First-principles data

With DFT-PBEsol, we obtain for MoCoMn2O6 (R3) a magnetic moment of 0.50 μB/atom. Calculations on VScO3 (R3c) with DFT-r2SCAN yield a magnetic moment of 0.40 μB/atom. With WC, we obtain for NdCsS2 (P6_3/mmc) a magnetic moment of 0.75 μB/atom. Calculations on Mo2TiVTe8 (Pmm2) with DFT (LDA) yield a magnetic moment of 0.02 μB/atom. With revTPSS, we obtain for LaAuCo2 (R3m) a magnetic moment of 0.66 μB/atom. With PBEsol+SOC, we obtain for TiYBr6 (R3) a magnetic moment of 0.12 μB/atom. With DFT-PBEsol, we obtain for FeNi3 (I4/mmm) a magnetic moment of 1.13 μB/atom. Experiment gives FeNi3 (Cu3Au type, Pm-3m) a saturation moment per atom of 1.2 μB (0 K, ordered state). With LC-ωPBE, we obtain for Sr2CoZnO2Se2 (P3m1) (-0.5% uniaxial strain along [11-20]) (remark: not the ground state) a magnetic moment of 0.38 μB/atom. With LDA (VWN), we obtain for SnVS2Se2 (P-3m1) a magnetic moment of 0.17 μB/atom. With DFT-HSE06, we obtain for NiCr2In3O6 (C2/m) (remark: not the ground state) a magnetic moment of 0.62 μB/atom. Calculations on AlCo2FeC (P4/mmm) with PBEsol+SOC yield a magnetic moment of 0.21 μB/atom. Calculations on BaMnSb (P4/nmm) with PBEsol+SOC (remark: not the ground state) yield a magnetic moment of 1.31 μB/atom. With DFT-HSE06, we obtain for FeSc2KO6 (R-3) (on the lattice of KLa2FeO6) a magnetic moment of 0.30 μB/atom. With DFT (LDA), we obtain for Al6Ni2FeMn3 (Cmmm) a magnetic moment of 0.47 μB/atom. Calculations on Ruddlesden-Popper Fe2Sr3O6 (+1.5% shear strain between [001] and [110]) with HISS (remark: not the ground state) yield a magnetic moment of 0.91 μB/atom. Calculations on CuK4P2S8 (P-1) with PBEsol+SOC yield a magnetic moment of 0.07 μB/atom. With DFT (LDA), we obtain for Cd2Ti (P6/mmm) a magnetic moment of 0.00 μB/atom. Calculations on MoYO3 (Pnma) (-1.2% uniaxial strain along [001]) with DFT-PBEsol (remark: not the ground state) yield a magnetic moment of 0.15 μB/atom. With DFT-HSE06, we obtain for Cr2Ni (Fd-3m) (on the lattice of Cr2Ir) a magnetic moment of 0.37 μB/atom. Calculations on BiNd2O2 (I4/mmm) with PBEsol+SOC yield a magnetic moment of 1.20 μB/atom. Calculations on PtPd2MnO6 (Cmmm) with DFT (LDA) yield a magnetic moment of 0.42 μB/atom. Calculations on copper selenite (P-1) with LDA+U (remark: not the ground state) yield a magnetic moment of 0.20 μB/atom. Measurements on CuSeO3 (Pnma) find a saturation moment per atom of 0.16 μB (powder, SQUID magnetometry in 1 T). Calculations on MnRhCoSi (F-43m) with PBEsol+SOC yield a magnetic moment of 1.25 μB/atom. With r²SCAN+rVV10, we obtain for Cu2Sb-type manganese aluminum germanide (P4/nmm) (+1% uniaxial strain along [001]) a magnetic moment of 0.79 μB/atom. In experiments on unstrained MnAlGe (Cu2Sb type, P4/nmm), the saturation moment per atom is 0.567 μB. With r²SCAN+rVV10, we obtain for BaCrNiAs2 (I-4m2) (+3.6% biaxial strain in the (100) plane) (remark: doubtful) a magnetic moment of 0.40 μB/atom. Calculations on NiPtCoMn (Pmmm) (-1.5% biaxial strain in the (001) plane) with MVS yield a magnetic moment of 1.70 μB/atom. Calculations on FeBa2SbO6 (Fm-3m) with LDA+U (remark: not the ground state) yield a magnetic moment of 0.50 μB/atom. With DFT-HSE06, we obtain for W2VSe4Te2 (P3m1) a magnetic moment of 0.11 μB/atom. Calculations on ReWSe3Te (P3m1) with r²SCAN+rVV10 yield a magnetic moment of 0.12 μB/atom. Calculations on FeNb5 (P4/mmm) (+0.8% biaxial strain in the (001) plane) with TASK yield a magnetic moment of 0.10 μB/atom. Calculations on ordered IrCo2Al0.5Ga2.5 (I4/mmm) with PBEsol+SOC yield a magnetic moment of 0.08 μB/atom. With DFT-r2SCAN, we obtain for vanadium monosulfide (Cm) (on the lattice of NbS) a magnetic moment of 0.98 μB/atom.